Simulation summary

Hf3S3Se2Te (P3m1) by vdW-DF3-opt2 → volume 24 Å³ per atom
ZrTi$_{2}$SnS$_{8}$ (P2/m), +0.75% isotropic strain within the (001) plane by rVV10 → density of states within about 0.4 eV of the Fermi level 0.172 states/eV per atom, energy relative to the unstrained cell 1.095 meV/atom, mean in-plane stress, positive in tension 1.030 GPa
CaNi$_{4}$O$_{8}$ (R$\bar{3}$m), +1% isotropic strain within the (0001) plane by GGA-PBEsol → lowest optical phonon at the zone centre (negative if imaginary) 138.9 cm⁻¹
Ga$_{3}$AlNSb$_{2}$As (Pm) by r²SCAN+D4 → formation energy -0.2 eV per atom
CaLa$_{2}$AlO (P4/mmm) by r²SCAN → density 4.876 g/cm³, mean distance to the nearest neighbour 2.668 Å, lattice constant a 5.065 Å, lattice constant c 4.791 Å, mean distance from the La site to its 2 nearest neighbours 2.532 Å
Ti$_{5}$Mo$_{3}$ (Im$\bar{3}$m) by PBEsol+DMFT → largest lasting moment of a d shell in the paramagnet 0.265 μB, largest instantaneous moment of a d shell 1.788 μB, mass enhancement of the quasiparticles 1.183
ordered Sn$_{0.25}$Ge$_{0.375}$Si$_{0.375}$ (Cm) by SG4 → volume 24 Å³ per atom
AgAlSO$_{5}$ (C2/c) by r²SCAN-L → electron effective mass 0.46 electron masses
Ti$_{4}$Mo$_{3}$Cu (Pmmm) by r²SCAN+rVV10 → formation energy -0.1 eV per atom
CaZn2In (Fm-3m) by PET-OMAD-S (machine-learned potential) (remark: without LO-TO splitting) → highest zone-center phonon 212 cm⁻¹
calcium pyrovanadate (Ca$_{2}$V$_{2}$O$_{7}$) (P$\bar{1}$) by HSE → theoretical band gap 4.6 eV; vs measured: band gap 2.67 eV (powder, UV-visible absorption edge)
Y$_{3}$N$_{2}$ (R$\bar{3}$m), in the Sc$_{3}$N$_{2}$ lattice by GGA-PBEsol (remark: doubtful: a control may not isolate what it is meant to, or may not be quite as described) → Drude plasma energy (mean over directions) 3.337 eV, Drude plasma energy (in the basal plane) 3.422 eV, Drude plasma energy (along c) 3.161 eV, resistivity times mean free path, ρλ (mean over directions) 14.73 10⁻¹⁶ Ω m², resistivity times mean free path, ρλ (in the basal plane) 13.65 10⁻¹⁶ Ω m², resistivity times mean free path, ρλ (along c) 17.49 10⁻¹⁶ Ω m²
PbLa$_{2}$SnO$_{6}$ (R3) by HSE06+BSE → refractive index at 589 nm with excitons 2.348
ScGaN2 (R-3m), +2.4% uniaxial strain along [11-20], other dimensions held by SCAN+rVV10 → energy relative to the unstrained cell 7.244 meV/atom, uniaxial stress, positive in tension 9.395 GPa
SnHfS$_{4}$ (R3m) by rVV10 → theoretical band gap 0.3 eV
ordered Ge$_{0.5}$Si$_{2}$Sn$_{0.5}$C$_{2}$ (I$\bar{4}$), +1.5% uniaxial strain parallel to [001] by TASK → theoretical smallest direct gap 1.622 eV